Calculated properties

Task: estimate the PBEsol result for HfZr2O6 in I4/mmm.
Answer: cell parameter a 3.572 Å, c 15.15 Å, density ρ 7.849 g/cm³ and ⟨dNN⟩ 2.184 Å

Q: What does PBEsol give for C14 ScFe2 (ε_biax = +2% in the (0001) plane)?
A: The cell parameter a is 4.936 Å, the c is 7.840 Å, the density ρ is 6.290 g/cm³, the ⟨dNN⟩ is 2.560 Å, the shortest Sc–neighbor distance in the first coordination shell is 2.821 Å and the maximum distance from Sc to its first-shell neighbors is 3.008 Å.
When unstrained ScFe2 (C14 MgZn2 type, P63/mmc) is measured, a = 4.953, c = 8.093 Å (polycrystal, X-ray diffraction).

Task: estimate the PBE result for La2V3Ge4Si in Ibam.
Answer: cell parameter a 10.22 Å, b lattice parameter 12.95 Å and c 5.851 Å

Task: estimate the PBEsol result for Cu2ZnSnS4 in I-42m.
Answer: cell parameter a 5.372 Å, c 10.76 Å, density ρ 4.700 g/cm³ and ⟨dNN⟩ 2.299 Å
Experimentally, Cu2ZnSnS4 (I-42m) has a = 5.427, c = 10.848 Å (kesterite, powder, X-ray diffraction) and a density of 4.567 g/cm³ (kesterite, powder, X-ray density, X-ray diffraction).

Q: What does PBE give for Hf9W4Co in P63/mmc?
A: The cell parameter a is 8.695 Å and the c is 8.454 Å.

Task: estimate the PBEsol result for a sheet of Ge4S2SeTe.
Answer: cell parameter a 3.910 Å, b lattice parameter 8.229 Å, ⟨dNN⟩ 2.470 Å and z_max − z_min of the atomic positions 2.772 Å

Q: What does r²SCAN give for Pb3Zr2TiO9 in Pm (ε_biax = -0.8% in the (010) plane)?
A: The cell parameter a is 4.209 Å, the b lattice parameter is 4.098 Å, the c is 12.12 Å, the density ρ is 7.909 g/cm³, the ⟨dNN⟩ is 2.054 Å and the shortest Zr–neighbor distance in the first coordination shell is 1.991 Å.

Task: estimate the PBE+D3(BJ) result for In3Se2S in Cm (ε_biax = -3% in the (001) plane).
Answer: cell parameter a 20.06 Å, b lattice parameter 3.867 Å, c 8.709 Å, density ρ 5.436 g/cm³, ⟨dNN⟩ 2.574 Å and shortest In–neighbor distance in the first coordination shell 2.520 Å

Task: estimate the PBEsol result for YSc2In2N5 in R-3m (-2% uniaxial strain along [1-100]).
Answer: cell parameter a 3.253 Å, c 39.52 Å, density ρ 6.500 g/cm³, ⟨dNN⟩ 2.266 Å, shortest Y–neighbor distance in the first coordination shell 2.325 Å and maximum distance from Y to its first-shell neighbors 2.346 Å

Q: What does PBE+U give for KHoCrO4 in P212121?
A: The cell parameter a is 5.618 Å, the b lattice parameter is 6.791 Å and the c is 9.748 Å.

Task: estimate the LDA result for Pb2SeTe in R-3m.
Answer: cell parameter a 4.384 Å, c 21.43 Å, density ρ 8.670 g/cm³ and ⟨dNN⟩ 3.065 Å

Task: estimate the PBE+D3(BJ) result for BiSbGa2Te6 in Pm (-1.5% uniaxial strain along [010]).
Answer: cell parameter a 7.287 Å, b lattice parameter 4.053 Å, c 10.08 Å, density ρ 7.089 g/cm³, ⟨dNN⟩ 2.878 Å and shortest Te–neighbor distance in the first coordination shell 2.774 Å

Task: estimate the PBEsol result for ZrN in P63/mmc (ε_biax = -4.5% in the (0001) plane).
Answer: cell parameter a 3.023 Å, c 5.587 Å, density ρ 7.906 g/cm³, ⟨dNN⟩ 2.235 Å, shortest N–neighbor distance in the first coordination shell 2.235 Å and maximum distance from N to its first-shell neighbors 2.235 Å
When unstrained ZrN (cubic, Fm-3m) is measured, the density is 7.35 g/cm³ (theoretical density).

Task: estimate the PBEsol result for westerveldite (FeAs).
Answer: cell parameter a 5.383 Å, b lattice parameter 3.219 Å, c 5.961 Å, density ρ 8.410 g/cm³ and ⟨dNN⟩ 2.304 Å
Measurements on it find a = 6.03 Å (oP8, on the paper's own axes) and a density of 7.85 g/cm³ (orthorhombic).

Task: estimate the PBE result for ScInAlN3 in Imm2 (-1% uniaxial strain along [100]).
Answer: cell parameter a 3.096 Å, b lattice parameter 4.549 Å, c 9.403 Å, density ρ 5.738 g/cm³, ⟨dNN⟩ 2.130 Å and shortest Sc–neighbor distance in the first coordination shell 2.145 Å

Q: What does PBEsol give for Zr2FeBiTe2 in P-4m2 (ε_biax = +1.5% in the (001) plane)?
A: The cell parameter a is 3.998 Å, the c is 8.460 Å, the density ρ is 8.629 g/cm³, the ⟨dNN⟩ is 2.928 Å, the shortest Te–neighbor distance in the first coordination shell is 2.982 Å and the maximum distance from Te to its first-shell neighbors is 3.100 Å.

Task: estimate the r²SCAN result for SnSi4C2Ge3 in Cm (ε_biax = +1% in the (001) plane).
Answer: cell parameter a 12.34 Å, b lattice parameter 3.697 Å, c 9.003 Å, density ρ 4.418 g/cm³, ⟨dNN⟩ 2.091 Å and shortest Si–neighbor distance in the first coordination shell 1.899 Å

Task: estimate the PBE result for CdVO2S in P4/mmm.
Answer: cell parameter a 3.729 Å, c 5.152 Å, density ρ 5.270 g/cm³ and ⟨dNN⟩ 2.161 Å

Q: What does PBE give for Pb2SSe in Pmm2?
A: The cell parameter a is 4.320 Å, the b lattice parameter is 6.118 Å, the c is 4.355 Å, the density ρ is 7.580 g/cm³ and the ⟨dNN⟩ is 2.980 Å.

Task: estimate the PBE+U result for Gd8CoGa3 in P63mc.
Answer: cell parameter a 10.17 Å and c 7.087 Å

Q: What does PBE give for In2AlN3 in P-3m1 (P = 2 GPa)?
A: The cell parameter a is 3.167 Å, the c is 7.850 Å, the density ρ is 7.271 g/cm³, the ⟨dNN⟩ is 2.214 Å, the shortest Al–neighbor distance in the first coordination shell is 2.133 Å and the maximum distance from Al to its first-shell neighbors is 2.133 Å.

Task: estimate the PBEsol result for Hf3ZrO8 in I-42m (uniaxially strained by +1% along [001]).
Answer: cell parameter a 5.046 Å, c 10.39 Å, density ρ 9.470 g/cm³, ⟨dNN⟩ 2.066 Å, shortest O–neighbor distance in the first coordination shell 2.058 Å and maximum distance from O to its first-shell neighbors 2.601 Å

Task: estimate the PBE result for In2GeHfO7 in Cm (remark: doubtful).
Answer: cell parameter a 6.744 Å

Task: estimate the PBE+U result for V6PbO15 in Cm.
Answer: cell parameter a 15.71 Å, b lattice parameter 3.735 Å, c 10.39 Å and conventional unit cell angle β 110.8 deg

Q: What does PBE give for LaNbSe4 in I41/a (ε_biax = -3% in the (001) plane)?
A: The cell parameter a is 6.544 Å, the c is 15.86 Å, the density ρ is 5.356 g/cm³, the ⟨dNN⟩ is 2.520 Å, the shortest Nb–neighbor distance in the first coordination shell is 2.414 Å and the maximum distance from Nb to its first-shell neighbors is 2.414 Å.

Q: What does PBE+U give for Dy4GdGa3 in I4/mcm?
A: The cell parameter a is 7.614 Å and the c is 14.32 Å.

Q: What does PBE give for CaAgP in P-62m?
A: The cell parameter a is 7.067 Å, the c is 4.201 Å, the density ρ is 4.904 g/cm³, the ⟨dNN⟩ is 2.768 Å, the shortest P–neighbor distance in the first coordination shell is 2.687 Å and the maximum distance from P to its first-shell neighbors is 2.995 Å.
In experiments on it, a = 7.043, c = 4.161 Å (hexagonal ordered-Fe2P type, 300 K, powder XRD).

Task: estimate the PBE result for 4H-SiC (ε_biax = -1% in the (0001) plane).
Answer: cell parameter a 3.063 Å, c 10.15 Å, density ρ 3.230 g/cm³, ⟨dNN⟩ 1.880 Å, shortest C–neighbor distance in the first coordination shell 1.879 Å and maximum distance from C to its first-shell neighbors 1.902 Å
Experiment gives unstrained SiC (4H, P63mc) a = 3.07 Å and a density of 3.211 g/cm³.

Q: What does PBE give for KO3Br in R3m (-1% biaxial strain in the (0001) plane)?
A: The cell parameter a is 5.988 Å, the c is 8.885 Å, the density ρ is 3.015 g/cm³, the ⟨dNN⟩ is 1.928 Å, the shortest Br–neighbor distance in the first coordination shell is 1.691 Å and the maximum distance from Br to its first-shell neighbors is 1.691 Å.
As measured, unstrained KO3Br (KO3Br type, R3m) has a = 6.015, c = 8.142 Å. As measured, unstrained KO3Br (R3m) has a density of 3.3 g/cm³.

Task: estimate the PBE result for K2BiSbO6 in R3.
Answer: cell parameter a 5.638 Å, c 18.56 Å, density ρ 4.924 g/cm³, ⟨dNN⟩ 2.171 Å, shortest Bi–neighbor distance in the first coordination shell 2.147 Å and maximum distance from Bi to its first-shell neighbors 2.169 Å

Q: What does LDA give for LaY in P-6m2 (at 2 GPa)?
A: The cell parameter a is 3.498 Å, the c is 5.649 Å, the density ρ is 6.321 g/cm³, the ⟨dNN⟩ is 3.472 Å, the shortest Y–neighbor distance in the first coordination shell is 3.472 Å and the maximum distance from Y to its first-shell neighbors is 3.498 Å.

Q: What does PBE give for GeRuSe4 in Cmmm?
A: The cell parameter a is 8.289 Å, the b lattice parameter is 8.304 Å, the c is 3.940 Å, the density ρ is 5.995 g/cm³, the ⟨dNN⟩ is 2.504 Å and the shortest Ru–neighbor distance in the first coordination shell is 2.483 Å.